When Co6ZrSiGe5 [P6mm] is calculated with PBEsol, the lattice constant a is 4.964 Å, the lattice constant c is 7.674 Å, the density is 8.478 g/cm³, the mean distance to the nearest neighbour is 2.414 Å, the shortest distance from Ge to its first shell of neighbours is 2.387 Å and the longest distance from Ge to its first shell of neighbours is 2.638 Å.

When monoclinic GeSi2N4 [Cc, monoclinic] ((001) plane strained biaxially by -1.5%) is calculated with mBJ (remark: doubtful), the hole mass (harmonic mean over directions) is 1.458 m_e.

When tetragonal Fe5Co3Pt2 [P4/mmm, tetragonal] is calculated with LDA, the magnetic moment is 1.91 μB/atom.

We ran rev-vdW-DF2 on tetragonal ZnGeO2 [P4mm, tetragonal] (same cell size and shape as SnGeO2) and found that its electron effective mass is 0.63 m_e.

When HfZrSe4 [P-3m1] (+2.25% biaxial strain in the (0001) plane) is calculated with PET-OMat-S+D3(BJ) (machine-learned potential) (remark: without LO-TO splitting), the highest zone-center phonon is 250 cm-1.

We ran PBEsol on orthorhombic TaTi3Si4 [Pmmm, orthorhombic] (uniaxial strain ε = -0.8% along [100]) and found that its density of states within about 0.2 eV of the Fermi level is 0.573 states/eV per atom, its energy relative to the unstrained cell is 0.387 meV/atom and its uniaxial stress, positive in tension is -1.282 GPa.

When monoclinic SrMn2VO6 [C2/m, monoclinic] is calculated with PBE+U, the largest spin moment on one atom is 4.030 μB.

When rhombohedral Sb2Se2Te [R-3m, rhombohedral] is calculated with HSE06@PBE, the calculated smallest direct gap is 0.441 eV.

When RbKCl2 [P4/mmm] (+1% uniaxial strain along [100]) is calculated with PW91, the calculated smallest direct gap is 4.981 eV.

We ran optB88-vdW on rhombohedral HfSiC2 [R3m, rhombohedral] (remark: doubtful) and found that its electron effective mass is 0.63 m_e.

We ran HSE06 on layered hexagonal AlN [P63/mmc] and found that its calculated smallest direct gap is 4.556 eV. Experiment gives AlN (F-43m) a smallest direct gap of 5.93 eV (film, spectroscopic ellipsometry).

We ran PBEsol on orthorhombic ordered PbZr0.5Ti0.5O3 [Pmm2, orthorhombic] ((001) plane strained biaxially by -0.8%) and found that its lattice constant a is 3.980 Å, its lattice constant b is 7.877 Å, its lattice constant c is 4.323 Å, its density is 7.959 g/cm³, its mean distance to the nearest neighbour is 2.031 Å and its shortest distance from Pb to its first shell of neighbours is 2.474 Å.

When CrPCl [P-6m2] (at 2 GPa) is calculated with LDA, the density of states within about 0.2 eV of the Fermi level is 0.784 states/eV per atom, the spin polarisation near the Fermi level is 57.63 % and the largest spin moment on one atom is 3.686 μB.

When LiLaRu2O6 [P4/mmm] is calculated with PBEsol, the density is 6.327 g/cm³, the mean distance to the nearest neighbour is 2.074 Å, the lattice constant a is 3.915 Å, the lattice constant c is 7.604 Å and the mean distance from the Li site to its 12 nearest neighbours is 2.830 Å.

When monoclinic Zn2SO4 [P2/c, monoclinic] ((001) plane strained biaxially by -1.5%) is calculated with LDA (remark: doubtful), the electron effective mass is 0.40 m_e.

When orthorhombic ordered Hf0.5Zr0.5O2 [Pmn2_1, orthorhombic] is calculated with PBE (remark: doubtful: it includes the strain energy of another functional's geometry), the formation energy is -3.48 eV/atom.